1. Y6RuI10 (P-1), neutral Ar interstitial, 34-atom cell: r2SCAN maximum displacement of a host atom from its unrelaxed position 0.398 angstrom
2. tetragonal NiCo₅Ir (#107): HSE06 (remark: doubtful: it includes the strain energy of another functional's geometry) formation energy from the elements -0.03 eV per atom
3. ilmenite-type LN (#148), yttrium substituting for niobium, substituted fraction x = 1/8: DD-r2SCANH computed largest gap near E_F 6.191 eV, computed HOMO-LUMO energy gap ΔE_HL 6.191 eV [expt.: undoped LiNbO3 (R3c): band gap = 4.0 eV (approximate value)]
4. triclinic Hg₂CdMgSe₄ (#2): PET-OMat-S (machine-learned potential) (remark: doubtful: it relaxed to a cell whose proportions differ from the given one's by over 8%) polycrystalline shear modulus in the Voigt-Reuss-Hill approximation 7.15 GPa, aggregate Young's modulus Y (VRH) 17.70 GPa, maximum zone-centre vibrational frequency of the computational cell 293.0 cm^-1, polycrystalline Poisson's ratio ν (Hill average) 0.238, v_L (polycrystal) 1.846 km s⁻¹, shear sound speed (polycrystalline) 1.083 km s⁻¹
5. hexagonal nickel(II) selenide (#176): HSE06 computed bandgap energy 0.00 eV
6. hexagonal Ag₂Ti (#191), (101̄1) face, 4.5 Å slab: r2SCAN work function 4.17 eV
7. trigonal CuMgNaF₆ (#149), neutral hydrogen in an interstitial position, 27-atom cell, μ_i = μ_i(pure element): r2SCAN ΔE_f -1.40 eV
8. orthorhombic PdLaGe₂ (#63), (001) face, 4.4 Å slab: PBEsol+DMFT long-time d-shell moment in the paramagnet (maximum over sites) 0.021 μB, largest instantaneous d-electron local moment 0.762 μB, mass enhancement m*/m 1.008
9. hexagonal Ni₅Pd (#187), (112̄0) face, 5.1 Å slab: vdW-DF-C09 mean density of states in a window of roughly ±0.2 eV centred on E_F 1.932 states/eV per atom, spin polarization ratio near the Fermi energy -82.03 %, largest on-site spin moment 0.809 μB
10. tetragonal OsCs₂O₂Cl₄ (#139), (100) face, 3.6 Å slab: r2SCAN+rVV10 conduction band minimum below the vacuum level 3.95 eV
11. Bi2Si3O9 (P63/m), Se substituting for O (next to 2 Si), 1 in 18: PBEsol+D3 (remark: doubtful: it includes the strain energy of another functional's geometry) substitutional energy 4.82 eV
12. rhombohedral Hf₂Te₃ (#148), neutral hafnium vacancy (8-fold site), cell size N_atoms = 30: r2SCAN+D3(BJ) mean density of states in a window of roughly ±0.4 eV centred on E_F 0.407 states/eV per atom
13. trigonal lanthanum lutetium oxide (#156): r2SCAN computed bandgap energy 4.52 eV [expt.: LaLuO3 (Pnma): optical gap = 5.6 eV (at an unstated temperature, on a single crystal)]
14. D03 GaFe₃, tin substituting for iron (next to 4 Fe and 4 Ga), substituted fraction x = 1/24: PBEsol spin polarization ratio near the Fermi energy -26.88 %, net spin magnetization integrated over the cell 46.28 μB, largest on-site spin moment 2.438 μB
15. orthorhombic CoCrHf (#38), manganese substituting for cobalt (next to 2 Co, 4 Cr and 6 Hf), substituted fraction x = 1/12: r2SCAN-L mean density of states in a window of roughly ±0.4 eV centred on E_F 1.092 states/eV per atom
16. tetragonal Zn₄Ag₄Au₅ (#87), (110) face, 14.2 Å slab: r2SCAN mean density of states in a window of roughly ±0.2 eV centred on E_F 0.293 states/eV per atom
17. MnFeCoPd8 (Cm): MVS magnetic moment 1.08 μB per atom
18. monoclinic gadolinium orthogallate (#12): SevenNet-0 (machine-learned potential) maximum zone-centre vibrational frequency of the computational cell 657.2 cm^-1
19. Co2HfSi2 (I4/mmm), Ga substituting for Co, 1 in 10: HSE06 substitutional energy 1.86 eV
20. orthorhombic CuGeNO (#26), (110) face, 8.4 Å slab: r2SCAN+D3(BJ) work function 5.45 eV
21. rhombohedral GaZr₂N (#160), neutral gallium vacancy, cell size N_atoms = 28: r2SCAN mean outward relaxation of the nearest neighbours around the defect 0.017 angstrom, maximum displacement of a host atom from its unrelaxed position 0.112 angstrom
22. monoclinic SnVS₄ (#14): PBEsol (remark: without LO-TO splitting) highest optical phonon frequency at Γ 331 cm^-1
23. monoclinic MoNb₂Te₆ (#12): r2SCAN+D3(BJ) computed bandgap energy 0.00 eV
24. monoclinic hafnium disilicide (#15), aluminum substituting for hafnium, substituted fraction x = 1/10: HSE06 mean density of states in a window of roughly ±0.4 eV centred on E_F 0.229 states/eV per atom